Q: What does DFT-PBEsol give for PdFe (R-3m) (on the lattice of NiFe)?
A: The magnetic moment per atom is 1.5 μB per atom.
As measured, unstrained Fe0.5Pd0.5 (alloy, Fm-3m) has a saturation moment per atom of 1.586 μB.

Q: What does DFT-PBEsol give for FeNiB (Ima2) (+2.4% uniaxial strain along [010], other dimensions held)?
A: The magnetic moment per atom is 0.7 μB per atom.

Task: estimate the DFT-r2SCAN result for D019 Mn$_{3}$Ga (on the lattice of Mn3Sn).
Answer: magnetic moment per atom 2.6 μB per atom
In the lab, unstrained Mn3Ga (Ni3Sn type (D0_19), P63/mmc) shows a saturation moment per atom of 0.015 μB (0 K, from saturation magnetization).

Task: estimate the DFT-r2SCAN result for CdCr3O7 (R-3).
Answer: magnetic moment per atom 0.5 μB per atom